We ran HSE06 fit to orders on CrTc2O2F7 in C2/c (transition: Néel) and found that its mean-field T_N from exchange constants fitted to magnetic orderings in HSE06 is 1667 K, its Weiss temperature θ from exchange constants fitted to HSE06 spin-configuration energies is -1122 K and its magnon band width W_mag (HSE06 fit to spin configurations) is 288 meV.

We ran HSE06 fit to orders on Ni2V2O7 (nickel pyrovanadate) in C2/c (transition: Néel) and found that its mean-field T_N from exchange constants fitted to magnetic orderings in HSE06 is 30 K, its Weiss temperature θ from exchange constants fitted to HSE06 spin-configuration energies is 2 K, its magnon band width W_mag (HSE06 fit to spin configurations) is 12 meV and its magnon speed from a fit to HSE06 energies of magnetic configurations is 2.2 km/s.

In experiments on NiO (Fm-3m), the Curie-Weiss temperature is -1310 K and the highest magnon energy is 117 meV (roughly, at 78 K, by inelastic neutron scattering, on a crystal with four domains). When NiO (nickel(II) oxide) in P6_3/mmc (transition: Néel) is calculated with HSE06 fit to orders, the mean-field T_N from exchange constants fitted to magnetic orderings in HSE06 is 337 K, the Weiss temperature θ from exchange constants fitted to HSE06 spin-configuration energies is -293 K, the magnon band width W_mag (HSE06 fit to spin configurations) is 94 meV and the magnon speed from a fit to HSE06 energies of magnetic configurations is 28.7 km/s.

When BaFe2O3 in I4_1/amd (transition: Néel) is calculated with HSE06 fit to orders, the mean-field T_N from exchange constants fitted to magnetic orderings in HSE06 is 275 K, the Weiss temperature θ from exchange constants fitted to HSE06 spin-configuration energies is -189 K, the magnon band width W_mag (HSE06 fit to spin configurations) is 46 meV and the magnon speed from a fit to HSE06 energies of magnetic configurations is 12.2 km/s.

When MnV4O5 in C2/m (transition: Néel) is calculated with HSE06 fit to orders, the mean-field T_N from exchange constants fitted to magnetic orderings in HSE06 is 963 K, the Weiss temperature θ from exchange constants fitted to HSE06 spin-configuration energies is -1572 K, the magnon band width W_mag (HSE06 fit to spin configurations) is 205 meV and the magnon speed from a fit to HSE06 energies of magnetic configurations is 32.2 km/s.

We ran HSE06 fit to orders on V3O4 in I4_1md (transition: Néel) and found that its mean-field T_N from exchange constants fitted to magnetic orderings in HSE06 is 672 K, its Weiss temperature θ from exchange constants fitted to HSE06 spin-configuration energies is -234 K, its magnon band width W_mag (HSE06 fit to spin configurations) is 193 meV and its magnon speed from a fit to HSE06 energies of magnetic configurations is 10.1 km/s.

In the lab, MnO2 (phase not stated) shows a Curie-Weiss temperature of -480 K. When hollandite-type manganese dioxide (transition: Néel) is calculated with HSE06 fit to orders, the mean-field T_N from exchange constants fitted to magnetic orderings in HSE06 is 110 K, the Weiss temperature θ from exchange constants fitted to HSE06 spin-configuration energies is -59 K, the magnon band width W_mag (HSE06 fit to spin configurations) is 22 meV and the magnon speed from a fit to HSE06 energies of magnetic configurations is 4.1 km/s.

We ran HSE06 fit to orders on AlMo5O9 in P-3 (transition: Néel) and found that its mean-field T_N from exchange constants fitted to magnetic orderings in HSE06 is 2447 K, its Weiss temperature θ from exchange constants fitted to HSE06 spin-configuration energies is -2859 K, its magnon band width W_mag (HSE06 fit to spin configurations) is 434 meV and its magnon speed from a fit to HSE06 energies of magnetic configurations is 115.8 km/s.